DFT results

With r2SCAN meta-GGA, we obtain for cubic BeRu3Ti4 (#229) (remark: doubtful: it includes the strain energy of another functional's geometry) an energy of mixing from BeTi and RuTi in the Pm-3m structure of 20.64 meV/atom.

Calculations on SrAl2O4 (P21/m) with DFT (PBEsol) yield a mean distance from the Al site to its 6 nearest neighbours of 1.927 Å.

With DFT (PBEsol), we obtain for InGaAl2N4 (I-4) (+1.5% biaxial strain in the (001) plane) a lowest optical phonon at the zone centre (negative if imaginary) of 177.3 cm⁻¹.

Calculations on BaMnSb (P4/nmm) with DFT (PBEsol) (remark: not the ground state) yield an elastic constant C13 of 30.80 GPa, an elastic constant C33 of 54.48 GPa, an elastic constant C44 of 11.91 GPa, a largest spin moment on one atom of 3.760 μB, a Poisson's ratio (Hill average) of 0.307 and a longitudinal speed of sound in a polycrystal of 3.251 km/s.

Calculations on monoclinic Br3HgLi (#12) with r2SCAN meta-GGA (remark: doubtful: it includes the strain energy of another functional's geometry) yield an energy of formation of -1.1 eV per atom.

Calculations on cubic V3Si (trivanadium silicide) (#221) with DFT-LDA yield an energy of formation of -0.3 eV per atom. In experiments on V3Si (Pm-3n), the formation enthalpy is -36.9 kcal/mol (298 K).

Calculations on Al4AsSb3 (Amm2) with PBEsol0 yield a theoretical smallest direct gap of 1.766 eV.

With vdW-DF3-opt1, we obtain for wurtzite ZnTe (P63mc) (-2.4% biaxial strain in the (10-10) plane) a volume of 27 Å³ per atom. Experiment gives unstrained ZnTe (P63mc) a volume of 27.59 Å³/atom (diffraction).

With PET-OMat-S (machine-learned potential), we obtain for B20 RuGe (P213) (+2.25% biaxial strain in the (111) plane) a mean lattice thermal conductivity at 300 K of 3.932 W/(m K), a lattice thermal conductivity across the c axis at 300 K of 3.826 W/(m K), a lattice thermal conductivity along the c axis at 300 K of 4.144 W/(m K) and a mean lattice thermal conductivity at 300 K with a single isotope of each element of 3.992 W/(m K).

With WC, we obtain for monoclinic PbCl2 (lead dichloride) (#11) (biaxially strained by +0.5% in the (100) plane) a theoretical smallest direct gap of 3.619 eV. Experiment gives unstrained PbCl2 (orthorhombic, Pnma) a band gap of 4.88 eV (298 K).

Calculations on monoclinic BaBeGeO4 (#8) with DFT (PBEsol) yield a mean electron mass of 0.46 electron masses.

Calculations on BiSbSe3 (Pmn21) with HSE06+D3(BJ) yield a volume of 26 Å³ per atom.